Computed values

[LDA] CaSrHf2O6 (P4/mmm, no. 123), at 3 GPa: volume = 13.0 Å³ per atom
[PET-OMat-S (machine-learned potential)] VCuBr2F (P2/m): volume = 21.5 Å³ per atom
[GGA-PBE] ReRh (P4/mmm, no. 123), +2% uniaxial strain along [110]: volume = 14.5 Å³ per atom
[SevenNet-0 (machine-learned potential)] WTi2VO8 (C222, no. 21) (remark: doubtful: it relaxed to a cell whose proportions differ from the given one's by over 8%): volume = 12.3 Å³ per atom
[PBE+U] ScAgMnO4 (Pmc21, no. 26): volume = 11.4 Å³ per atom
[GGA-PBE] In3V3N8 (P-6, no. 174), -1.6% biaxial strain in the (0001) plane: volume = 14.9 Å³ per atom
[PET-OMat-S (machine-learned potential)] CrMnB8 (C2/m, no. 12): volume = 7.3 Å³ per atom
[PET-MAD-S 1.6 (machine-learned potential)] La2AgInSb4 (P-4m2, no. 115): volume = 28.1 Å³ per atom
[LDA] In5P2As2Sb (Imm2, no. 44): volume = 27.5 Å³ per atom
[MACE-MPA-0 (machine-learned potential)] PdNi7Ge4Si4 (Pm, no. 6), +2.25% biaxial strain in the (001) plane: volume = 13.5 Å³ per atom
[PET-OMat-S (machine-learned potential)] Hf4TiGeSi2O16 (P-4m2, no. 115): volume = 11.5 Å³ per atom
[PET-OMat-S (machine-learned potential)] MgLa2TiO6 (R-3, no. 148): volume = 12.4 Å³ per atom; vs measured: MgLa2TiO6 (P21/c): volume = 12.10 Å³/atom (diffraction)
[PBE+D3(BJ)] ZrSeTe (P-6m2), +1% uniaxial strain along [11-20]: volume = 26.7 Å³ per atom
[GFN1-xTB (tight binding)] WMoS3Se (P3m1, no. 156), +3% biaxial strain in the (0001) plane: volume = 18.6 Å³ per atom
[GGA-PBE] HgSiNAs (P3m1, no. 156): volume = 19.4 Å³ per atom
[PET-OMat-S (machine-learned potential)] CeRu2Si2 (I4/mmm, no. 139), -2% uniaxial strain along [100]: volume = 17.0 Å³ per atom; vs measured: unstrained CeRu2Si2 (I4/mmm): volume = 17.15 Å³/atom (diffraction)
[LDA] In2Al3BN6 (P3m1, no. 156): volume = 11.1 Å³ per atom
[LDA] FeAsS (P21/c, no. 14), -3% biaxial strain in the (100) plane: volume = 13.0 Å³ per atom; vs measured: unstrained FeAsS (P21/c): volume = 14.62 Å³/atom (diffraction)
[GGA-PBEsol] CuMn2BiSe4 (Cm, no. 8), +1% uniaxial strain along [010]: volume = 24.0 Å³ per atom
[GGA-PBEsol] rock salt ScP, at 16 GPa: volume = 16.0 Å³ per atom; vs measured: ScP (Fm-3m) at ambient pressure: volume = 18.74 Å³/atom (diffraction)
[rev-vdW-DF2] α-PbO (P4/nmm): volume = 20.5 Å³ per atom; vs measured: volume = 19.63 Å³/atom (78 K, diffraction)
[GFN1-xTB (tight binding)] spinel CdGa2O4 (Fd-3m, no. 227), +1% uniaxial strain along [110]: volume = 12.3 Å³ per atom
[SevenNet-l3i5 (machine-learned potential)] In3AlO6 (R3), -1.6% biaxial strain in the (0001) plane: volume = 11.7 Å³ per atom
[GGA-PBEsol] Hf2ZrTiO8 (Amm2, no. 38): volume = 10.7 Å³ per atom
[GGA-PBEsol] Y2Sc2InN5 (I4/mmm), -0.8% biaxial strain in the (001) plane: volume = 12.7 Å³ per atom
[LDA] Mg2Br3I (P3m1, no. 156), at 3 GPa: volume = 24.3 Å³ per atom
[SevenNet-0 (machine-learned potential)] Sn2GeSi (Pmm2, no. 25), -1.5% uniaxial strain along [100] (remark: doubtful: it relaxed to a cell whose proportions differ from the given one's by over 8%): volume = 28.1 Å³ per atom
[PET-OMat-S (machine-learned potential)] AuInSbCl (R3m, no. 160), at 1.5 GPa: volume = 27.7 Å³ per atom
[PET-OMat-S (machine-learned potential)] AuCuPb4Sn4 (C2, no. 5): volume = 27.6 Å³ per atom
[r²SCAN] β-Mn2V2O7 (C2/m, no. 12), +3% biaxial strain in the (100) plane: volume = 12.8 Å³ per atom; vs measured: unstrained Mn2V2O7 (C2/m): volume = 12.85 Å³/atom (diffraction)
[EAM (force field)] hexagonal Mg2Ni (P6222, no. 180), at 20 GPa (remark: doubtful: it relaxed to a cell whose proportions differ from the given one's by over 8%): volume = 15.9 Å³ per atom; vs measured: Mg2Ni (P6222) at ambient pressure: volume = 17.17 Å³/atom (diffraction)
[GGA-PBEsol] ZrHfSe4 (P4/mmm): volume = 22.8 Å³ per atom